Computed values

indium niobate (I41/a, #88) was studied in HSE06, where its computed band gap equals 3.89 eV.
H2InCl5 (P1, #1) was studied in rev-vdW-DF2, where its computed band gap equals 3.16 eV.
Within r2SCAN, the (100) CuPt2Y surface (I4/mmm, #139) (8.2-Å-thick slab) is found to have a computed band gap of 0.00 eV.
the (010) Al3Ag surface (Pmmn, #59) (6.0-Å-thick slab) was studied in r2SCAN+rVV10, where its computed band gap equals 0.00 eV.
Within HSE06, Y6Rh5Ga (Immm) is found to have a computed band gap of 0.00 eV.
Cu4Pt3Pd (Im-3m, #229) was studied in HSE12s, where its computed band gap equals 0.00 eV.
Within HSE06, the (100) surface of TlHfS2F (P21/m) (15.0 Å film) is found to have a computed band gap of 2.33 eV.
iron germanide (Pm-3m, #221) was studied in HSE06, where its computed band gap equals 0.00 eV. In the lab, FeGe (hexagonal kagome (CoSn type), P6/mmm) shows a band gap of 0 eV (metallic, no gap).
Within HSE06, the (0001) surface of Pt2Te (P63/mmc) (4.3 Å film) is found to have a computed band gap of 0.00 eV.
Within HSE06, a (110)-oriented film of Al3PtCo2 (thickness: approx. 8 Å, indexing: ordered cell, substitution: Si for outermost Al) is found to have a computed band gap of 0.00 eV.
the (010) ZnCu2SiS3Se surface (Cm, #8) (14.8-Å-thick slab) was studied in PBEsol, where its computed band gap equals 1.45 eV.
BiIn2Au3 (Cmcm, #63) was studied in HSE06, where its computed band gap equals 0.00 eV.
AuN2Se (P-1, #2) was studied in GW (G₀W₀@HSE06), where its computed band gap equals 2.68 eV.
Within vdW-DF2, the (110) ordered LaP0.2Sb0.8 surface (I4/mmm, #139) (12.7-Å-thick slab) is found to have a computed band gap of 0.00 eV.
InAuTe2 (I-42m, #121) was studied in HSEsol, where its computed band gap equals 1.73 eV.
the (11-20) ordered GaP0.5Sb0.5 surface (P3m1, #156) (4.1-Å-thick slab) was studied in HSE12+SOC, where its computed band gap equals 2.38 eV.